formula; symmetry; case; observed; theory; remark; result
defect chalcopyrite Ga2S4Zn; -; +0.5% uniaxial deformation along [100]; -; PET-OMAD-S (machine-learned potential); -; cell volume per atom 20 Å3/atom
ordered Ta0.25Nb0.75Co2; P-4m2; -3% isotropic strain within the (001) plane; -; LDA; -; "DOS within ~0.4 eV of EF 1.385 states/eV per atom; strain energy per atom 31.29 meV atom⁻¹; avg. in-plane stress (+ = tension) -14.31 GPa"
L11 CoPt; -; -; CoPt (P4/mmm): volume 13.34 Å³/atom (diffraction); EAM (force field); not the ground state; cell volume per atom 13 Å3/atom
NbO4W; Cmmm; -1% uniaxial deformation along [010]; -; PBEsol; -; "a-axis length 6.964 Å; b-axis length 6.959 Å; c-axis length 2.775 Å; ρ 8.415 g/cm³; average distance from each atom to its closest neighbor 1.980 Å; shortest O–neighbor distance in the first coordination shell 1.954 Å"